Calculated properties

Task: estimate the GGA-PBEsol result for TaNbO5 (Cm) (+3% shear strain between [001] and [010]).
Answer: calculated band gap E_g 2.84 eV

Task: estimate the HSE result for Ba2ZnBi2 (#72) (uniaxial [010] strain of -1.2%).
Answer: calculated band gap E_g 0.53 eV

Task: estimate the SG4 result for La5As4Sb (#139) (-0.75% (001) biaxial strain).
Answer: calculated band gap E_g 0.00 eV

Task: estimate the LDA result for Mg2GeSiO6 (Cc) (-1.2% uniaxial strain along [001]).
Answer: calculated band gap E_g 3.42 eV

Q: What does RS-DDH give for C31H19N3 (#9)?
A: The calculated band gap E_g is 4.18 eV.

Task: estimate the LDA result for Sn2SeO5 (#114).
Answer: calculated band gap E_g 2.76 eV

Task: estimate the r²SCAN+D3(BJ) result for PdCu2In2 (#166).
Answer: calculated band gap E_g 0.00 eV

Task: estimate the DD-r²SCANH result for wurtzite-derived Zn2PN3.
Answer: calculated band gap E_g 4.66 eV
Measurements on Zn2PN3 (Cmc21) find a band gap of 4.2 eV (powder, N K-edge X-ray emission and absorption spectroscopy).